Calculated properties

Compound  Space group  Case  Functional  Remark  Result  measured
As2 B11 Si1  Cm, monoclinic  middle pair  r2SCAN  -  calculated largest energy gap near the Fermi level 0.989 eV; calculated highest occupied to lowest unoccupied eigenvalue gap 0.203 eV  -
Al2 Ga3 In1 N6  P3m1, trigonal  -  PBE  -  calculated largest energy gap near the Fermi level 1.150 eV; calculated highest occupied to lowest unoccupied eigenvalue gap 1.150 eV  -
Ge1 O8 Si1 Sn2  Cmm2, orthorhombic  -  PBE  -  calculated largest energy gap near the Fermi level 1.760 eV; calculated highest occupied to lowest unoccupied eigenvalue gap 1.760 eV  -
epsilon-FeSi  -  -  HSE06  -  calculated largest energy gap near the Fermi level 1.536 eV; calculated highest occupied to lowest unoccupied eigenvalue gap 1.536 eV  band gap 0.05 eV (B20 (ε))
hexagonal perovskite CsMgCl3  -  Cs_i^{0}, 30-atom cell  HSE06  -  calculated largest energy gap near the Fermi level 4.642 eV; calculated highest occupied to lowest unoccupied eigenvalue gap 1.084 eV; total spin moment m_s of the cell 1 Bohr magnetons; largest on-site spin moment 0.132 Bohr magnetons  undoped CsMgCl3 (P63/mmc): band gap 8.5 eV
SnSSe  P3m1  neutral Se-on-Sn antisite (site 1 of 2), 24-atom cell  r2SCAN0  -  calculated largest energy gap near the Fermi level 2.235 eV; calculated highest occupied to lowest unoccupied eigenvalue gap 2.235 eV  SnSSe (alloy, P-3m1): band gap 1.59 eV (nanostructure, diffuse reflectance)
Cl1 Li1  R-3m, rhombohedral  Zn_Li, under +1% of biaxial strain in the (111) plane, 1 in 16  HSE06@PBE  -  calculated largest energy gap near the Fermi level 4.366 eV; calculated highest occupied to lowest unoccupied eigenvalue gap 1.024 eV; total spin moment m_s of the cell 0.998 Bohr magnetons; largest on-site spin moment 0.424 Bohr magnetons  undoped Cl1 Li1 (NaCl structure, Fm-3m): band gap 9.4 eV
Ruddlesden-Popper Sr2MnO4  -  -  HSE06  -  calculated largest energy gap near the Fermi level 2.072 eV; calculated highest occupied to lowest unoccupied eigenvalue gap 2.072 eV; largest on-site spin moment 2.933 Bohr magnetons  ordered moment 2.42 μB (K2NiF4 type, for Mn, along c, neutron diffraction)
Cd1 Ge1 Li2 Se4  I-42m, tetragonal  Zn_Cd, 1 in 5  HSE06  -  calculated largest energy gap near the Fermi level 2.463 eV; calculated highest occupied to lowest unoccupied eigenvalue gap 2.463 eV  undoped Cd1 Ge1 Li2 Se4 (Pna21): band gap 2.5 eV (powder, diffuse reflectance)
Br2 H1 Mg1 Rb1  Pmmm, orthorhombic  v_Br^{0}, 30-atom cell  PBEsol  -  calculated largest energy gap near the Fermi level 2.695 eV; calculated highest occupied to lowest unoccupied eigenvalue gap 0.605 eV  -
stishovite (SiO2)  P42/mnm, tetragonal  -  PBE  -  calculated largest energy gap near the Fermi level 5.722 eV; calculated highest occupied to lowest unoccupied eigenvalue gap 5.722 eV  optical gap 8.75 eV (single crystal, 290 K, optical absorption threshold)
ZrTiSi2O8  Pm  N substituting for O (site 5 of 6), 6.25% N  PBE0  doubtful  calculated largest energy gap near the Fermi level 3.820 eV  -
In3GaAl2N6  P1  neutral N interstitial, 24-atom cell  HSE06  -  calculated largest energy gap near the Fermi level 1.613 eV; calculated highest occupied to lowest unoccupied eigenvalue gap 1.613 eV; total spin moment m_s of the cell 0.999 Bohr magnetons; largest on-site spin moment 0.403 Bohr magnetons  -
Al5 As6 Ga1  Cm, monoclinic  Pb_Al (site 4 of 5), 6.67% Pb  HSE06+D3(BJ)  doubtful: the step to a band edge, which was taken from another method's bands, may not hold here  calculated largest energy gap near the Fermi level 0.624 eV; calculated highest occupied to lowest unoccupied eigenvalue gap 0.075 eV  -
S1 Se1 Zn2  R3m, rhombohedral  Bi_Zn (next to 3 S and 1 Se), 1 in 14  PBE+D3  -  calculated largest energy gap near the Fermi level 1.363 eV; calculated highest occupied to lowest unoccupied eigenvalue gap 0.232 eV  -
CsIO3  R3m  neutral I interstitial, 35-atom cell  HSE06  doubtful  calculated largest energy gap near the Fermi level 2.155 eV  undoped CsIO3 (R3m): band gap 4.2 eV (powder)
Al2 As3 Ga4 P3  P3m1, trigonal  Si_P (site 3 of 3), 1 in 9  r2SCAN  -  calculated largest energy gap near the Fermi level 1.249 eV; calculated highest occupied to lowest unoccupied eigenvalue gap 0.000 eV  -
Ge1 Si9  Cm, monoclinic  -  HSE06@PBE  doubtful: the k-points may have missed a band edge, or a crossing of bands  calculated largest energy gap near the Fermi level 1.235 eV; calculated highest occupied to lowest unoccupied eigenvalue gap 1.235 eV  -
In2Si2O7  C2/m  neutral Si vacancy, 33-atom cell  HSE06@PBE  doubtful  calculated largest energy gap near the Fermi level 1.982 eV  -
Al1 In1 O3  R32, rhombohedral  Sn_In, 1 in 8  PBEsol  -  calculated largest energy gap near the Fermi level 2.174 eV; calculated highest occupied to lowest unoccupied eigenvalue gap 0.000 eV  -
willemite-II Si3N4  -  B_Si, 1 in 12  HSE03  -  calculated largest energy gap near the Fermi level 4.557 eV; calculated highest occupied to lowest unoccupied eigenvalue gap 0.000 eV; total spin moment m_s of the cell 1 Bohr magnetons; largest on-site spin moment 0.088 Bohr magnetons  undoped Si3N4 (amorphous): band gap 5.0 eV (stoichiometric)
Cd1 Mg3 Se1 Te3  Pmm2, orthorhombic  Ga_Mg (next to 1 Se and 3 Te), 1 in 12  r2SCAN0  -  calculated largest energy gap near the Fermi level 1.888 eV; largest on-site spin moment 0.199 Bohr magnetons  -
CrBr3  R-3  neutral Br interstitial, 32-atom cell  rev-vdW-DF2  -  calculated largest energy gap near the Fermi level 0.751 eV; calculated highest occupied to lowest unoccupied eigenvalue gap 0.751 eV  undoped CrBr3 (R-3): optical gap 1.68 eV (4.2 K, optical absorption)
Bi1 Sb3 Se6  -  two-dimensional (2D) nanosheet  HSE03  -  calculated largest energy gap near the Fermi level 0.905 eV; calculated highest occupied to lowest unoccupied eigenvalue gap 0.905 eV  -
Cl8 Li6 Zn1  Fm-3m, cubic  v_Cl^{0} (6-fold site), 30-atom cell  PBEsol+D3  -  calculated largest energy gap near the Fermi level 3.576 eV; calculated highest occupied to lowest unoccupied eigenvalue gap 0.000 eV  -
pyrite-type GeO2  -  O_i^{0}, 24-atom cell  LAK  -  calculated largest energy gap near the Fermi level 1.772 eV; calculated highest occupied to lowest unoccupied eigenvalue gap 1.772 eV  undoped GeO2 (rutile, P42/mnm): band gap 4.6 eV
Nb1 O5 Ta1  P21/m, monoclinic  v_O^{0} (site 3 of 4), 28-atom cell  HSE06@PBE  -  calculated largest energy gap near the Fermi level 2.480 eV; calculated highest occupied to lowest unoccupied eigenvalue gap 1.071 eV  -
Cd2HgZn2S5  R3m  neutral S vacancy (next to 3 Cd and 1 Zn), 30-atom cell  PBE0  -  calculated largest energy gap near the Fermi level 2.470 eV; calculated highest occupied to lowest unoccupied eigenvalue gap 2.470 eV  -
Ga3 In1 S4  P3m1, trigonal  Sn_Ga (site 1 of 3), 1 in 12  r2SCAN+rVV10  doubtful  calculated largest energy gap near the Fermi level 0.982 eV  -
beta-HGaO2  Pmn21, orthorhombic  -  LDA  -  calculated largest energy gap near the Fermi level 3.271 eV; calculated highest occupied to lowest unoccupied eigenvalue gap 3.271 eV  HGaO2 (α, orthorhombic, Pnma): optical gap 5.27 eV (direct allowed, sol-gel film on quartz annealed at 300 C, UV-VIS absorption)
SnSi3O8  C2  -  PBE+D3  -  calculated largest energy gap near the Fermi level 3.644 eV; calculated highest occupied to lowest unoccupied eigenvalue gap 3.644 eV  -
β-Ge3N4  P63/m, hexagonal  v_Ge^{0}, 42-atom cell  PBE  -  calculated largest energy gap near the Fermi level 1.131 eV; calculated highest occupied to lowest unoccupied eigenvalue gap 0.128 eV  -